Computed values

## BaCdOSe (P63mc)
HSE results
calculated energy band gap: 2.6 eV

## monoclinic InAlBP$_{3}$ (Cm), +2.4% uniaxial strain along [010], other dimensions held
rMGGAC results
remark: doubtful: the run may have ended in a false, metastable or unconverged electronic or spin state
calculated minimum direct energy gap: 1.288 eV

## rhombohedral MoF$_{3}$ (R$\bar{3}$c)
DFT-LDA results
remark: not the ground state; doubtful: it relaxed to a cell whose proportions differ from the given one's by over 8%
average volume per atom: 13 Å³/atom
lab value: volume 14.10 Å³/atom (diffraction)

## tetragonal W$_{2}$Mo$_{2}$Si$_{7}$Ge (I4mm), at 4.5 GPa
HSE results
average volume per atom: 13 Å³/atom